First-principles data

## ordered Ga₀.₂₅Al₀.₇₅ (#11)
PBEsol+D3(BJ) results
density of states within about 0.2 eV of the Fermi level: 0.396 states/eV per atom

## MgHgSeTe (#156)
HSEsol results
calculated band gap: 0.62 eV

## hexagonal Pt₂Si, (10-10) face, film thickness 11.2 Å
PBEsol results
calculated band gap: 0.00 eV

## GeBi₂S₂Te₂ (#160), 2D sheet, 1-layer slab
HSEsol results
calculated smallest direct gap: 1.468 eV

## PtNiSi₂ (#31), (100) face, film thickness 7.0 Å
PBE results
mean distance to the nearest neighbour: 2.321 Å
distance between the film's outermost nuclei: 5.237 Å
shortest distance between two atoms: 2.245 Å

## keatite (SiO₂), (001) face, film thickness 9.1 Å
PBEsol results
electron affinity: 4.71 eV
lab value: SiO2 (amorphous): electron affinity = 0.9 eV (298 K)

## Cr₄Fe₃RuN₂ (#139)
PBEsol results
remark: doubtful
formation energy: -0.19 eV/atom

## NbWC2 (P4/mmm)
PBE results
density of states within about 0.4 eV of the Fermi level: 0.417 states/eV per atom

## ordered Sn₀.₂₅Si₀.₂₅Ge₀.₅ (#122), (110) face, 8.3-Å-thick slab passivated with hydrogen
PET-OMAD-S (machine-learned potential) results
surface energy relative to the bulk and H2 molecules: 0.322 J/m²

## ZnSb2O6 (P42/mnm), neutral O vacancy (site 2 of 2), 36-atom cell
PBEsol results
mean outward shift of the defect site's first shell of neighbours: -0.007 Å
largest shift of a host atom: 0.103 Å

## B1 NaCl, (110) face, film thickness 15.8 Å
HSEsol results
ionization potential: 7.27 eV
lab value: NaCl (Fm-3m): ionisation energy = 8.54 eV (photoelectric threshold)

## AgInI4 (P2/m)
PBE+D3(BJ) results
lattice constant a: 6.712 Å
lattice constant b: 4.237 Å
lattice constant c: 7.315 Å
density: 5.829 g/cm³
mean distance to the nearest neighbour: 2.943 Å
β of the conventional cell: 90.25 °

## PtSSe (#12), antimony on the platinum site (next to 2 S and 4 Se), doped with 12.5% antimony
PBE+D3(BJ) results
lattice constant a: 11.76 Å
lattice constant b: 3.672 Å
lattice constant c: 6.371 Å
mean distance from the doped site to its 6 nearest neighbours: 2.652 Å
change in volume per atom: 3.606 %

## Ga₃PAs₂ (#156), (11-20) face, film thickness 9.9 Å
PBEsol results
mean distance to the nearest neighbour: 2.386 Å
distance between the film's outermost nuclei: 8.494 Å
shortest distance between two atoms: 2.318 Å

## rock-salt CdS (Fm-3m), (001) surface, 10.8 Å film
PBEsol results
calculated band gap: 0.32 eV
lab value: bulk CdS (P63mc): band gap = 2.4 eV (bulk)

## RhAuPb₄ (#97)
LDA results
volume: 23.1 Å³/atom

## β-BaZn2As2 (I4/mmm)
r²SCAN+D3(BJ) results
remark: doubtful
density of states within about 0.2 eV of the Fermi level: 0.026 states/eV per atom

## D019 Ti3Ga (P63/mmc)
PBEsol results
density: 5.619 g/cm³
mean distance to the nearest neighbour: 2.767 Å
lattice constant a: 5.630 Å
lattice constant c: 4.594 Å
mean distance from Ga to its 12 nearest neighbours: 2.805 Å
lab value: a = 5.76 Å (D0_19 (Ni3Sn type))

## galena (PbS) (Fm-3m), Ga substituting for Pb, 1 in 16
PBEsol results
remark: doubtful
net spin moment of the cell: 0.407 μB
largest spin moment on one atom: 0.095 μB

## LaYGeO₅ (#7), neutral germanium-site vacancy (site 1 of 2), periodic cell with 32 atoms
PBE results
calculated widest gap near the Fermi level: 2.586 eV
calculated gap between filled and empty levels: 0.294 eV

## marcasite-type RuSb₂
PET-MAD-S 1.6 (machine-learned potential) results
volume: 21.5 Å³/atom
lab value: volume = 21.05 Å³/atom (diffraction)

## AlGa3N4 (Pm-3m)
MS2 results
volume: 9.3 Å³/atom

## 1T-PtSe₂, at a (0001) biaxial strain of +1.6%
PBE+D3(BJ) results
density of states within about 0.4 eV of the Fermi level: 0.267 states/eV per atom

## Nb2C (P-3m1), B substituting for C, 1 in 9
PBE results
lattice constant a: 3.139 Å
lattice constant c: 4.995 Å
mean distance from the doped site to its 6 nearest neighbours: 2.235 Å
change in volume per atom: 0.500 %

## Hf2Al3 (Fdd2), (100) surface, 4.7 Å film
PBEsol results
work function: 4.42 eV

## ordered Ge₀.₁₂₅Si₀.₈₇₅ (#160), neutral silicon-site vacancy (site 4 of 7), periodic cell with 32 atoms
LDA results
mean outward shift of the defect site's first shell of neighbours: -0.139 Å
largest shift of a host atom: 0.394 Å

## rhombohedral Sb, (11-20) face, film thickness 10.9 Å
r2SCAN results
remark: doubtful: it includes the strain energy of another functional's geometry
surface energy: 0.42 J/m2

## HfTe2 (P-3m1)
PBE results
density of states within about 0.4 eV of the Fermi level: 0.257 states/eV per atom

## WSSe, P substituting for Se in a sheet, 1 in 12
PBEsol results
remark: doubtful
substitution energy: 1.38 eV

## HfNbCN (#160), molybdenum on the hafnium site, 1/7 substitution
LDA results
lattice constant a: 3.140 Å
lattice constant c: 15.43 Å
mean distance from the doped site to its 6 nearest neighbours: 2.225 Å
change in volume per atom: -0.891 %

## Hg3S2Se (I-4m2)
PBEsol results
volume: 26.6 Å³/atom

## CsLaNF (#160)
PBE results
electron effective mass: 0.70 m_e